Calculated properties

Formula; Space group; Case; Functional; Remark; Result; experiment
AgHgPS4; Pc, #7; neutral P-on-Hg antisite defect (PHg), 28-atom host supercell; HSE06; doubtful; computed widest gap near the Fermi level 1.119 eV; undoped AgHgPS4 (Pc): band gap = 2.63 eV (optical band gap)
rubidium yttrium scandium selenide Rb2YScSe4; P2/m, #10; -; r2SCAN; -; "computed widest gap near the Fermi level 1.973 eV; computed gap between filled and empty levels 1.973 eV"; -
strontium dialuminate (SrAl4O7); C2/c, #15; Te atom occupying an Al lattice site (TeAl) (site 1 of 2), substitution level 1/8; RS-DDH; -; "computed widest gap near the Fermi level 3.578 eV; computed gap between filled and empty levels 3.578 eV; net spin moment of the cell 1 μB; largest spin moment on one atom 0.518 μB"; SrAl4O7 (C2/c): optical gap = 5.11 eV (powder, doped with 15% Dy3+, combustion synthesis, UV absorption)
AgBC4N4; P-43m; Te substituting for B, 1 in 4; AM05; -; "computed widest gap near the Fermi level 2.264 eV; computed gap between filled and empty levels 0.406 eV"; -